First-principles data

With r2SCAN+rVV10, we obtain for a neutral selenium vacancy in Sr3SeTe2 (space group P-3m1) (24-atom cell, chemical potentials of the pure elements) a defect formation energy of 5.2 eV. Calculations on carbon replacing nitrogen in InGa3N2As2 (space group Cmm2) (sublattice concentration 1/8) with hybrid DFT (HSE06) yield a density of states within about 0.4 eV of the Fermi level of 0.110 states/eV per atom. Calculations on a neutral selenium vacancy (site 3 of 5) in SnGe7Se7Te (space group Pmm2) (32-atom cell, chemical potentials of the pure elements) with SOGGA (remark: doubtful: it includes the strain energy of another functional's geometry) yield a defect formation energy of 2.2 eV. With HISS, we obtain for the (010) surface of ordered Cs0.5K0.5C (space group Pnma) (8.8 Å thick film) (remark: doubtful: it includes the strain energy of another functional's geometry) a surface energy of 0.3 J/m2. Calculations on selenium replacing chlorine (6-fold site) in ordered Cs0.5Li0.5Cl (space group P4/nmm) (sublattice concentration 1/16) with optB88-vdW yield a net spin moment of the cell of 1.003 μB and a largest spin moment on one atom of 0.495 μB. Calculations on Ti substituting for Sc in ScRhGe (space group Pnma) (1 in 8) with WC yield a density of states within about 0.4 eV of the Fermi level of 0.549 states/eV per atom. With DFT (r2SCAN), we obtain for a neutral Zn vacancy in Pt3AgZn2 (space group P4/mmm) (24-atom cell) a mean outward shift of the defect site's first shell of neighbours of -0.036 Å and a largest shift of a host atom of 0.068 Å. With DFT (r2SCAN), we obtain for the (100) surface of CaZrP (space group P4/nmm) (10.2 Å film) a mean distance to the nearest neighbour of 2.830 Å, a distance between the film's outermost nuclei of 8.509 Å and a shortest distance between two atoms of 2.658 Å. With hybrid DFT (HSE06), we obtain for a neutral In interstitial in Fr2NaInBr6 (space group Fm-3m) (30-atom cell, from the pure elements) (remark: doubtful: it includes the strain energy of another functional's geometry) a defect formation energy of 2.5 eV. With PET-OMat-S (machine-learned potential), we obtain for Ta2Ge (space group I4/mcm) an energy of formation of -0.3 eV/atom. Calculations on the (100) surface of MgHg2S3 (space group Cmc2_1) (18.4 Å thick film) with DFT-PBEsol yield a surface energy of 0.2 J/m2. Calculations on the (101) surface of Ba3Mg2 (space group P4/mmm) (16.8 Å thick film) with DFT-PBEsol yield a work function of 2.7 eV. With DFT-PBEsol, we obtain for Sb substituting for Cd in AgCuCdSiS4 (space group I-4) (1 in 4) (remark: doubtful) a net spin moment of the cell of 0.185 μB and a largest spin moment on one atom of 0.057 μB. With HISS, we obtain for a neutral Ga-on-Al antisite (next to 2 As and 2 P) in Ga2Al2P3As (space group Pm) (32-atom cell) a calculated widest gap near the Fermi level of 2.351 eV and a calculated gap between filled and empty levels of 2.351 eV. Calculations on Cl substituting for S in Cu2ZnSiS2Te2 (space group Fmm2) (1 in 8) with DFT (r2SCAN) yield a lattice constant a of 8.186 Å, a lattice constant b of 8.052 Å, a lattice constant c of 10.99 Å, a mean distance from the doped site to its 4 nearest neighbours of 2.604 Å and a change in volume per atom of 2.731 %. With HSE12s, we obtain for the (100) surface of CaTiIr2Ge (space group I-4m2) (8.1 Å thick film) a work function of 3.7 eV. With PET-OMAD-S (machine-learned potential), we obtain for Ca3Ti5SbO12 (space group Cm) (middle pair) (remark: doubtful) an interaction energy of the pair (negative for attraction) of 0.436 eV. Calculations on Ba3Ga4Si2 (space group C2/m) with DFT-PBEsol yield a density of states within about 0.2 eV of the Fermi level of 0.509 states/eV per atom, a shear modulus (Hill average) of 38.53 GPa, a Young's modulus (Hill average) of 91.89 GPa, a Poisson's ratio (Hill average) of 0.192, a longitudinal speed of sound in a polycrystal of 4.410 km/s and a transverse speed of sound in a polycrystal of 2.722 km/s. With r2SCAN+rVV10, we obtain for the (101) surface of V4CrIr5 (space group P4/mmm) (10.7 Å film) a work function of 4.5 eV. Calculations on the (001) surface of YNi2Zn (space group Pmma) (13.0 Å thick film) with hybrid DFT (HSE06) (remark: doubtful: it includes the strain energy of another functional's geometry) yield a surface energy of 0.9 J/m2. Calculations on a neutral selenium vacancy (site 1 of 3) in ZnGa2SSe3 (space group P1) (35-atom cell, chemical potentials of the pure elements) with vdW-DF (remark: doubtful: it includes the strain energy of another functional's geometry) yield a defect formation energy of 2.0 eV. Calculations on vanadium replacing manganese in YMn2Pd9 (space group P4/mmm) (sublattice concentration 1/4) with DFT-PBEsol (remark: not the ground state) yield a density of states within about 0.4 eV of the Fermi level of 0.769 states/eV per atom, a spin polarisation near the Fermi level of 9.05 %, a net spin moment of the cell of 12.19 μB and a largest spin moment on one atom of 3.916 μB. Calculations on the (100) surface of TbAgTe2 (space group P-421m) (3.5 Å film) with HISS (remark: not the ground state) yield a calculated band gap of 1.7 eV. With DFT (r2SCAN), we obtain for Zr4PtIn2Ga (space group I4/mmm) a density of states within about 0.4 eV of the Fermi level of 0.658 states/eV per atom and an energy of mixing from Zr4PtIn3 and Zr4PtGa3 in the P4/mmm structure of 16.58 meV/atom. Calculations on the (110) surface of Nb6CP2 (space group C2/m) (12.7 Å film) with DFT (r2SCAN) yield a density of states within about 0.2 eV of the Fermi level of 0.600 states/eV per atom. With hybrid DFT (HSE06), we obtain for KHTe (space group P1) (remark: doubtful) an energy of formation of -0.6 eV/atom. With DFT-PBEsol, we obtain for the (100) surface of Se (space group Cmcm) (12.4 Å film) a mean distance to the nearest neighbour of 2.453 Å, a distance between the film's outermost nuclei of 9.911 Å and a shortest distance between two atoms of 2.424 Å. Calculations on the (11-20) surface of Ti2In (space group P6_3/mmc) (7.0 Å thick film) with DFT (r2SCAN) yield a work function of 4.4 eV. With optB86b-vdW, we obtain for zinc blende ScN (space group F-43m) a volume of 14 Å³/atom. As measured, ScN (Fm-3m) has a volume of 10.94 Å³/atom (diffraction). With hybrid DFT (HSE06), we obtain for ordered Sr2.5Ca0.5Zn2 (space group P4/mmm) a calculated band gap of 0.0 eV. Calculations on CsPbI2Br (space group Cmc2_1) with DFT (r2SCAN) yield a density of 5.090 g/cm³, a mean distance to the nearest neighbour of 3.274 Å, a lattice constant a of 4.656 Å, a lattice constant b of 15.15 Å, a lattice constant c of 12.47 Å and a mean distance from I to its 2 nearest neighbours of 3.236 Å. With EAM (force field), we obtain for Zr4FeCu3 (space group P4/mmm) a shear modulus (Hill average) of 44.26 GPa, a Young's modulus (Hill average) of 118.0 GPa, an elastic constant C11 of 143.8 GPa, an elastic constant C12 of 104.6 GPa, an elastic constant C13 of 104.1 GPa and an elastic constant C33 of 148.1 GPa.